Calculated properties

ordered Sc2Hf0.5Zr0.5N2 in #12 / DFT-LDA / density of states N(E) averaged over approximately E_F ± 0.4 eV: 0.488 states/eV per atom
C1 Hf2 Si1 in #194 / HSE06 hybrid DFT / average volume per atom: 15 Å3/atom
PtCoO2 delafossite, -1.2% biaxial strain in the (0001) plane / HSE06 hybrid DFT / average volume per atom: 10 Å3/atom
alpha-Sb2Te3, -1.6% uniaxial strain along [1-100] / DFT-LDA (remark: without LO-TO splitting) / highest optical phonon frequency at Γ: 169 1/cm [lab value: unstrained Sb2Te3 (rhombohedral, R-3m): highest zone-centre phonon = 165 cm⁻¹ (Raman spectroscopy)]
Fe8 In1 in #139 / DFT (PBEsol) (remark: without LO-TO splitting) / highest optical phonon frequency at Γ: 319 1/cm
N3 Ti1 W1 Zr1 in #174, on the lattice of TiNbWN3 / AM05 / density of states N(E) averaged over approximately E_F ± 0.2 eV: 0.498 states/eV per atom
Ag3NbS2TeSe in Cm, +2% biaxial strain in the (001) plane, other dimensions held / DFT (PBEsol) (remark: without LO-TO splitting) / highest optical phonon frequency at Γ: 389 1/cm
γ-Ni2SiO4, +0.8% biaxial strain in the (110) plane / rigid-ion Morse (force field) (remark: without LO-TO splitting) / highest optical phonon frequency at Γ: 881 1/cm [lab value: unstrained Ni2SiO4 (spinel, Fd-3m): highest zone-centre phonon = 849 cm⁻¹ (Raman)]
Li1 O1 in #136, -0.8% uniaxial strain along [100] / DFT (PBEsol) / lowest zone-centre optic mode frequency (negative when imaginary): 116.2 1/cm
ordered CdS0.75Te0.25 in #8, -1.5% uniaxial strain along [100] / r2SCAN meta-GGA / E_strained − E_unstrained: 0.834 meV atom⁻¹ / σ (uniaxial, tension positive): -0.636 GPa
Ag2 Cd1 S4 Zr1 in #121 / MN15-L / directionally averaged hole effective mass (harmonic mean): 1.565 m_0
La1 Ni2 Sc1 Sn2 in #164, +0.75% shear strain between [11-20] and [0001] / DFT (PBEsol) / lowest zone-centre optic mode frequency (negative when imaginary): 90.89 1/cm
Ag2Ni3Zn in P4/mmm / PET-OMat-S (machine-learned potential) (remark: without LO-TO splitting) / highest optical phonon frequency at Γ: 242 1/cm
Ga1 O6 Sr2 Ta1 in #12 / MACE-MPA-0 (machine-learned potential) / average volume per atom: 13 Å3/atom [lab value: Ga1 O6 Sr2 Ta1 (I4/m): volume = 12.27 Å³/atom (298 K, diffraction)]
K2LuGaO4 in P2/m / MACE-MPA-0+D3(BJ) (machine-learned potential) / bulk modulus K: 97 GPa
ScSbO4 in Cmmm / r2SCAN meta-GGA / average volume per atom: 12 Å3/atom
Ba1 O3 Zr1 in #140 / optPBE-vdW / average volume per atom: 15 Å3/atom [lab value: Ba1 O3 Zr1 (Pm-3m): volume = 14.73 Å³/atom (diffraction)]
ordered Mo0.5W1.5Ta in #38 / HSE06 hybrid DFT (remark: doubtful: it includes the strain energy of another functional's geometry) / formation energy: -0.1 eV atom⁻¹
NiAs-type TiSe, +2% biaxial strain in the (11-20) plane / HISS / average volume per atom: 17 Å3/atom [lab value: unstrained TiSe (P63/mmc): volume = 17.06 Å³/atom (diffraction)]
ordered In0.5Al0.5N in #122, -1% uniaxial strain along [001] / SevenNet-0 (machine-learned potential) / average volume per atom: 13 Å3/atom
Ag1 Cu1 Sn1 Y2 in #38 / r2SCAN meta-GGA / density of states N(E) averaged over approximately E_F ± 0.2 eV: 0.676 states/eV per atom
Al3 Si1 in #221 / PBEsol+D3(BJ) / calculated bandgap: 0.0 eV
Al1 As1 Ga2 P2 in #164, at 4.5 GPa / r2SCAN meta-GGA / lowest zone-centre optic mode frequency (negative when imaginary): 72.86 1/cm
Ga3 P2 Sb1 in #8 / DFT (PBEsol) / lowest zone-centre optic mode frequency (negative when imaginary): 45.47 1/cm
N1 Sc1 Ti1 in #187 / PET-OMat-S (machine-learned potential) / G_H: 61.75 GPa / Young's modulus (Voigt–Reuss–Hill average): 157.3 GPa / elastic stiffness constant C11: 264.6 GPa / elastic stiffness constant C12: 77.40 GPa / elastic stiffness constant C13: 38.03 GPa / elastic stiffness constant C33: 218.4 GPa
ordered PbS0.25Se0.5Te0.25 in #123 / BLYP / electron effective mass m*: 0.16 m_0
Bi1 La3 O12 Sc4 in #1 / DFT (PBEsol) / density ρ: 6.272 g/cc / mean NN distance: 2.125 Å / lattice parameter a: 5.712 Å / lattice constant b: 5.713 Å / c-axis lattice parameter: 9.894 Å / average distance d_avg from Bi to the 4 nearest atoms: 2.320 Å
B2 NiAl in #221 / DFT (PBEsol) / frequency of the highest optical mode at Γ in the computed cell: 360.4 1/cm / Hill-averaged Poisson ratio: 0.299 / polycrystalline longitudinal sound velocity: 6.808 km/s / speed of sound (shear waves, polycrystal): 3.647 km/s / Debye temperature (elastic): 533.8 K [lab value: Poisson's ratio = 0.31 (single crystal, aggregate average of measured single-crystal constants)]
ordered BaAl0.5Ga1.5Se4 in #6 / PET-OMat-S (machine-learned potential) / formation energy: -1.1 eV atom⁻¹
Bi3 La4 Sb1 Y4 in #107 / r2SCAN meta-GGA / formation energy: -0.9 eV atom⁻¹
Ga1 Mn1 in #198, on the lattice of MnSi / PET-OMat-S (machine-learned potential) (remark: without LO-TO splitting) / highest optical phonon frequency at Γ: 383 1/cm
As1 Ga1 In2 N2 in #156 / r2SCAN meta-GGA / lattice parameter a: 3.681 Å / c-axis lattice parameter: 9.080 Å / density ρ: 6.271 g/cc / mean NN distance: 2.133 Å / smallest first-neighbour distance of indium: 2.168 Å / longest In bond length in the first coordination shell: 2.224 Å